DFT results

Within rev-vdW-DF2, WMoSe2Te2 [P-6m2, No. 187] (remark: without LO-TO splitting) is found to have an ω_max(Γ) of 330 1/cm. MnGa2Ge [P42/mnm, No. 136] was studied in GGA-PBE, where its formation energy per atom equals -0.13 eV atom⁻¹. Within r²SCAN, rock-salt InN [Fm-3m, No. 225] is found to have a calculated smallest direct gap of 1.037 eV. In the lab, InN (P63mc) shows a band gap of 0.7 eV (photoluminescence). Sr2VSO6 [P-1, No. 2] was studied in PBE+U, where its unit cell dimension a equals 5.464 angstrom, its unit-cell parameter b equals 5.466 angstrom and its c equals 7.871 angstrom. β-LiGaO2 was studied in GGA-PBEsol, where its unit cell dimension a equals 5.401 angstrom, its unit-cell parameter b equals 6.370 angstrom, its c equals 5.016 angstrom, its density equals 4.182 g/cm³ and its mean nearest-neighbor separation equals 1.879 angstrom. As measured, it has a = 5.406, b = 6.38, c = 5.013 Å (beta, orthorhombic, Pna2_1 setting, X-ray powder diffraction, on the paper's own axes) and a density of 4.19 g/cm³ (orthorhombic, class 2mm). Within PET-MAD-S 1.6 (machine-learned potential), Al5P3Sb2 [R3m] is found to have an elastic modulus C44 of 32.59 GPa. CdSe [Fm-3m] was studied in PW91 (remark: doubtful), where its DOS within ~0.2 eV of EF equals 0.159 states/eV per atom. PbCdS2 [P-6m2, No. 187] (using the PbZnS2 cell parameters) was studied in vdW-DF-C09, where its DOS within ~0.2 eV of EF equals 0.533 states/eV per atom. Within MACE-MPA-0+D3(BJ) (machine-learned potential), LuYO3 [P3m1, No. 156] (using the LaYO3 cell parameters) (remark: without LO-TO splitting) is found to have an ω_max(Γ) of 458 1/cm. ordered Sn0.2Si0.8 [R3m, No. 160] (biaxially strained by -2.4% in the (0001) plane) was studied in GGA-PBEsol, where its unit cell dimension a equals 3.896 angstrom, its c equals 49.81 angstrom, its density equals 3.516 g/cm³, its mean nearest-neighbor separation equals 2.378 angstrom, its shortest Sn nearest-neighbour distance equals 2.494 angstrom and its longest Sn bond length in the first coordination shell equals 2.584 angstrom. fcc Fe was studied in GGA-PBE (remark: not the ground state), where its compression modulus equals 212 GPa. Measurements on it find a bulk modulus of 127 GPa (fcc, zero-pressure term of linear pressure fit, synchrotron X-ray diffraction). defect chalcopyrite HgGa2Se4 [I-4] (-1% biaxial strain in the (110) plane) was studied in r²SCAN, where its c equals 10.74 angstrom, its density equals 6.026 g/cm³, its mean nearest-neighbor separation equals 2.453 angstrom, its shortest Ga nearest-neighbour distance equals 2.414 angstrom, its longest Ga bond length in the first coordination shell equals 2.422 angstrom and its out-of-plane strain ε⊥ for the (110) orientation equals 0.690 %. As measured, unstrained HgGa2Se4 (defect chalcopyrite, I-4) has a = 5.715, c = 10.78 Å (298 K) and a density of 6.18 g/cm³. α-quartz-type CO2 was studied in GLLB-SC (remark: doubtful), where its direction-averaged hole mass mh (harmonic mean) equals 1.869 m0. Within LDA, HfSSe [P3m1] (remark: without LO-TO splitting) is found to have an ω_max(Γ) of 304 1/cm. A two-dimensional structure of Hf3S5Se was studied in HSE, where its calculated bandgap energy equals 1.85 eV. Within GGA-PBE, MoCo3 [Pm-3m, No. 221] is found to have an elastic modulus C11 of 397.5 GPa, an elastic modulus C12 of 189.6 GPa, an elastic modulus C44 of 180.4 GPa, a Poisson's ratio (Voigt–Reuss–Hill average) of 0.265, an aggregate compressional wave velocity VP of 6.795 km/s and a shear sound speed (polycrystalline) of 3.845 km/s. CsSnBr2I [Amm2, No. 38] was studied in rSCAN, where its calculated smallest direct gap equals 0.216 eV. Experimentally, CsSnBr2I (alloy, Pm-3m) has a band gap of 1.65 eV (optical absorption onset). Within HSE, CoCl2 [P-3m1, No. 164] is found to have a calculated bandgap energy of 4.18 eV. In the lab, CoCl2 (R-3m) shows an optical gap of 3.35 eV (single crystal, charge-transfer absorption edge). Within GGA-PBEsol, ScBi2FeO6 [R3] (-1.2% biaxial strain in the (0001) plane) is found to have an out-of-plane strain ε⊥ for the (0001) orientation of 1.125 %. InGaAl2Sb4 [P-4m2, No. 115] was studied in GGA-PBE, where its elastic modulus C33 equals 68.97 GPa and its elastic modulus C44 equals 32.83 GPa. La3FeAl2O9 [P4/mmm, No. 123] (biaxially strained by -3.6% in the (001) plane) was studied in GGA-PBEsol, where its magnetic moment equals 0.16 μB per atom. Within PBE+D3(BJ), PdAsSe [Immm, No. 71] (under an applied pressure of 20 GPa) is found to have a unit cell dimension a of 3.546 angstrom, a unit-cell parameter b of 5.264 angstrom, a c of 10.05 angstrom, a density of 9.218 g/cm³, a mean nearest-neighbor separation of 2.542 angstrom and a shortest Pd nearest-neighbour distance of 2.533 angstrom. Experimentally, PdAsSe (kalungaite, Pa-3) at ambient pressure has a density of 7.59 g/cm³ (calculated from X-ray cell, natural mineral). Mn2OSe [P-4m2, No. 115] (biaxially strained by -2% in the (001) plane) was studied in rVV10+U, where its calculated bandgap energy equals 0.24 eV. Within HSE, scacchite (MnCl2) (remark: not the ground state) is found to have a maximum site-projected spin moment of 4.520 μ_B.